Calculated properties

formula, symmetry, case, lab value, theory, remark, result
Sn7Ge, P-43m, -, -, DFT-PBE, -, Poisson's ratio (Voigt–Reuss–Hill average) 0.263; empirically estimated Vickers hardness 3.278 GPa; vL (polycrystal) 3.539 km s⁻¹; vt (polycrystal) 2.007 km s⁻¹; ΘD (elastic) 203.5 K
cubic perovskite rubidium magnesium fluoride, -, -, -, DFT (LDA), -, Poisson's ratio (Voigt–Reuss–Hill average) 0.243; vL (polycrystal) 6.092 km s⁻¹; vt (polycrystal) 3.550 km s⁻¹; ΘD (elastic) 503.5 K
zinc-blende gallium arsenide, -, -, "Poisson's ratio 0.24, Knoop hardness 7.35 GPa (Knoop microindentation), longitudinal speed of sound 5.24 km/s, transverse speed of sound 3.35 km/s (single crystal, 300 K, piezoelectrically active shear mode), Debye temperature 344 K (zincblende, 300 K)", DFT-PBEsol, -, Poisson's ratio (Voigt–Reuss–Hill average) 0.236; empirically estimated Vickers hardness 6.413 GPa; vL (polycrystal) 4.880 km s⁻¹; vt (polycrystal) 2.867 km s⁻¹; ΘD (elastic) 331.5 K
galena (lead sulfide), "Fm3̄m, No. 225", -, "Poisson's ratio 0.276 (isotropic average of measured elastic constants), longitudinal speed of sound 3450 m/s (300 K, ultrasonic pulse-echo), transverse speed of sound 1910 m/s (NaCl type), Debye temperature 220 K (calorimetric, average over 20-260 K)", DFT-r2SCAN, -, Poisson's ratio (Voigt–Reuss–Hill average) 0.265; vL (polycrystal) 3.686 km s⁻¹; vt (polycrystal) 2.084 km s⁻¹; ΘD (elastic) 231.0 K
double perovskite Cs2AgInF6, Fm-3m, -, -, DFT-PBEsol, -, Poisson's ratio (Voigt–Reuss–Hill average) 0.368; vL (polycrystal) 3.453 km s⁻¹; vt (polycrystal) 1.578 km s⁻¹; ΘD (elastic) 201.1 K
TiNbRu₂, "Fm3̄m, No. 225", -, -, DFT-PBE, -, Poisson's ratio (Voigt–Reuss–Hill average) 0.363; vL (polycrystal) 5.828 km s⁻¹; vt (polycrystal) 2.700 km s⁻¹; ΘD (elastic) 364.7 K
silicon diarsenide, "Pa3̄, No. 205", keeping the SiP₂ lattice, -, PBE+D3, -, Poisson's ratio (Voigt–Reuss–Hill average) 0.296; vL (polycrystal) 6.764 km s⁻¹; vt (polycrystal) 3.639 km s⁻¹; ΘD (elastic) 484.3 K
rock-salt PbTe, Fm-3m, -, "Poisson's ratio 0.26, longitudinal speed of sound 2900 m/s, or 2.9 km/s (NaCl type), transverse speed of sound 1600 m/s, or 1.6 km/s (NaCl type), Debye temperature 135.2 K (rock-salt, from thermal expansion V(T) fit, powder X-ray diffraction)", DFT-PBEsol, -, Poisson's ratio (Voigt–Reuss–Hill average) 0.246; vL (polycrystal) 3.134 km s⁻¹; vt (polycrystal) 1.818 km s⁻¹; ΘD (elastic) 186.7 K
Au, Fm-3m, -, "Poisson's ratio 0.44 (293 K), longitudinal speed of sound 3.24 km/s (polycrystal, 295 K)", DFT-PBEsol, doubtful, Poisson's ratio (Voigt–Reuss–Hill average) 0.430; vL (polycrystal) 3.313 km s⁻¹
Cs₂HgTe, "Fm3̄m, No. 225", -, -, DFT-r2SCAN, -, Poisson's ratio (Voigt–Reuss–Hill average) 0.281; vL (polycrystal) 2.032 km s⁻¹; vt (polycrystal) 1.121 km s⁻¹; ΘD (elastic) 104.1 K
diamond cubic silicon, "Fd3̄m, No. 227", -, "Poisson's ratio 0.279, Knoop hardness 1150 kgf/mm², or 11.28 GPa (diamond, 300 K), longitudinal speed of sound 8.47 km/s, transverse speed of sound 5.35 km/s (298 K, isotropic average from elastic moduli), Debye temperature 630 K (approximate, rounded value)", DFT (LDA), -, Poisson's ratio (Voigt–Reuss–Hill average) 0.228; empirically estimated Vickers hardness 9.275 GPa; vL (polycrystal) 8.647 km s⁻¹; vt (polycrystal) 5.130 km s⁻¹; ΘD (elastic) 623.3 K
MgLiBi, F-43m, -, -, PBEsol+SOC, -, Poisson's ratio (Voigt–Reuss–Hill average) 0.298; vL (polycrystal) 3.068 km s⁻¹; vt (polycrystal) 1.646 km s⁻¹; ΘD (elastic) 192.7 K
gallium antimonide-I, -, -, Poisson's ratio 0.248 (isotropic average of measured elastic constants), DFT-PBE, doubtful, Poisson's ratio (Voigt–Reuss–Hill average) 0.240
TlHgCl3, Pm-3m, -, -, DFT-PBE, -, Poisson's ratio (Voigt–Reuss–Hill average) 0.368; vL (polycrystal) 2.721 km s⁻¹; vt (polycrystal) 1.244 km s⁻¹; ΘD (elastic) 133.8 K
zinc-blende ZnSe, -, -, "Poisson's ratio 0.28 (sphalerite, CVD material), longitudinal speed of sound 4.37 km/s, transverse speed of sound 2.46 km/s, Debye temperature 271 K (zincblende, calorimetric, low-temperature limit)", PBE+D3(BJ), -, Poisson's ratio (Voigt–Reuss–Hill average) 0.313; vL (polycrystal) 4.363 km s⁻¹; vt (polycrystal) 2.278 km s⁻¹; ΘD (elastic) 268.6 K
cubic boron arsenide, "F4̄3m, No. 216", -, "Poisson's ratio 0.22 (cubic), microindentation hardness 19 GPa (sphalerite, approximate value), Debye temperature 668 K (single crystal, calorimetric, low-temperature heat capacity)", GFN1-xTB (tight binding), -, Poisson's ratio (Voigt–Reuss–Hill average) 0.180; empirically estimated Vickers hardness 19.43 GPa; vL (polycrystal) 7.777 km s⁻¹; vt (polycrystal) 4.859 km s⁻¹; ΘD (elastic) 676.7 K
zinc-blende copper(I) bromide, -, -, "longitudinal speed of sound 3.33 km/s (single crystal, low temperature, resonant Brillouin scattering), Debye temperature 207 K (300 K)", DFT (LDA), -, Poisson's ratio (Voigt–Reuss–Hill average) 0.431; vL (polycrystal) 3.826 km s⁻¹; vt (polycrystal) 1.336 km s⁻¹; ΘD (elastic) 164.2 K
cubic SrHfO3, Pm-3m, -, "SrHfO3 (orthorhombic perovskite, Pnma): longitudinal speed of sound 6118 m/s, or 6.118 km/s (ceramic, 298 K, 91% dense, ultrasonic pulse-echo), transverse speed of sound 3.531 km/s (ceramic, 298 K, 91% dense, ultrasonic pulse-echo), Debye temperature 490 K (ceramic, from elastic constants, 91% dense, ultrasonic pulse-echo)", DFT-PBEsol, -, Poisson's ratio (Voigt–Reuss–Hill average) 0.250; vL (polycrystal) 6.420 km s⁻¹; vt (polycrystal) 3.707 km s⁻¹; ΘD (elastic) 511.9 K
scandium arsenide, "Fm3̄m, No. 225", keeping the ScP lattice, -, DFT-PBE, -, Poisson's ratio (Voigt–Reuss–Hill average) 0.278; vL (polycrystal) 6.263 km s⁻¹; vt (polycrystal) 3.475 km s⁻¹; ΘD (elastic) 433.9 K
B1 indium nitride, -, keeping the ZrN lattice, "unstrained InN (P63mc): Debye temperature 660 K (calorimetric, fit over narrow temperature range, heat capacity Debye fit)", DFT-PBEsol, -, Poisson's ratio (Voigt–Reuss–Hill average) 0.270; vL (polycrystal) 6.761 km s⁻¹; vt (polycrystal) 3.797 km s⁻¹; ΘD (elastic) 551.0 K
B3 beryllium sulfide, -, -, -, DFT-PBE, -, Poisson's ratio (Voigt–Reuss–Hill average) 0.211; vL (polycrystal) 8.790 km s⁻¹; vt (polycrystal) 5.317 km s⁻¹; ΘD (elastic) 717.9 K
cubic lead zirconate, "Pm3̄m, No. 221", -, -, DFT-PBE, -, Poisson's ratio (Voigt–Reuss–Hill average) 0.285; vL (polycrystal) 5.762 km s⁻¹; vt (polycrystal) 3.159 km s⁻¹; ΘD (elastic) 429.3 K
technetium trioxide, "Pm3̄m, No. 221", -, -, DFT-PBE, -, Poisson's ratio (Voigt–Reuss–Hill average) 0.267; vL (polycrystal) 8.959 km s⁻¹; vt (polycrystal) 5.052 km s⁻¹; ΘD (elastic) 707.6 K
3C-SiC, F-43m, -, "Poisson's ratio 0.14 (3C (β)), longitudinal speed of sound 11.2 km/s (cubic)", DFT-r2SCAN, doubtful, Poisson's ratio (Voigt–Reuss–Hill average) 0.154; vL (polycrystal) 12.45 km s⁻¹